B$_{2}$S$_{2}$O$_{9}$, neutral oxygen vacancy (V$_{\mathrm{O}}$) (site 5 of 5) in a sheet, calculated in a cell of 52 atoms
functional: DFT-HSE06
remark: doubtful
VBM depth below vacuum: 9.9 eV

CaCu$_{2}$Zn$_{2}$ (space group I4/mmm)
functional: DFT-r2SCAN
lattice parameter a: 4.057 Å
lattice parameter c: 10.48 Å

ZrSnS$_{4}$, neutral sulfur-on-tin antisite (S$_{\mathrm{Sn}}$) in a sheet, calculated in a cell of 36 atoms
functional: r²SCAN+D3(BJ)-ATM
remark: doubtful
electron affinity χ: 5.4 eV

Ba$_{6}$Sr$_{8}$Ni (0001) (space group R$\bar{3}$), 13.9 Å thick film
functional: DFT-HSE06
work function Φ: 2.4 eV

YZr$_{3}$C$_{2}$S$_{2}$ (11$\bar{2}$0) (space group P3m1), 8.6 Å thick film
functional: DFT-r2SCAN
work function Φ: 3.0 eV

CuSnSb2 (space group I-42d)
functional: r²SCAN+SOC
formation energy per atom: 0.1 eV atom⁻¹

TiTaCu (space group P4/nmm), (100) surface, 8.0 Å film
functional: DFT-PBEsol
density of electronic states g(E) within roughly 0.2 eV on either side of the Fermi level: 0.956 states/eV per atom

Zn2SeTe (space group P3m1), In substituting for Zn (next to 1 Se and 3 Te), 1 in 18
functional: PET-OMAD-S (machine-learned potential)
energy of substitution: 0.6 eV

MnFe2Co (space group P-6m2)
functional: SevenNet-l3i5 (machine-learned potential)
remark: without LO-TO splitting
highest Γ-point phonon frequency: 219 cm-1

VMn2Ga (space group Fm-3m), (110) surface, 4.1 Å film
functional: DFT-r2SCAN
remark: doubtful
surface energy: 1.7 J m-2

ScNb$_{8}$ (space group I4/mmm)
functional: DFT-r2SCAN
volume: 19 Å^3/atom

Mg$_{4}$Zn$_{3}$ (space group R$\bar{3}$), silver on the magnesium site (Ag$_{\mathrm{Mg}}$) (next to 8 Mg and 6 Zn), site fraction 1/16
functional: DFT-HSE06
density of electronic states g(E) within roughly 0.4 eV on either side of the Fermi level: 0.262 states/eV per atom

CaInN (100) (space group P4/nmm), 10.9 Å thick film
functional: r²SCAN+D3(BJ)
work function Φ: 3.1 eV

InGa$_{7}$P$_{7}$As (space group Cm), neutral arsenic self-interstitial (As$_{\mathrm{i}}$), calculated in a cell of 32 atoms
functional: BEEF-vdW
net spin magnetic moment per cell: 0.998 μB
largest local magnetic moment (spin contribution): 0.133 μB

ZnV$_{2}$O$_{4}$ (space group I4$_{1}$/amd)
functional: DFT-HSE06
density of electronic states g(E) within roughly 0.4 eV on either side of the Fermi level: 0.001 states/eV per atom
largest local magnetic moment (spin contribution): 1.621 μB
experiment: ordered moment = 0.65 μB (for V, 1.8 K, neutron powder diffraction)

Mo₃ReS₆Te₂ (space group Pmm2)
functional: DFT (LDA)
density of electronic states g(E) within roughly 0.4 eV on either side of the Fermi level: 0.258 states/eV per atom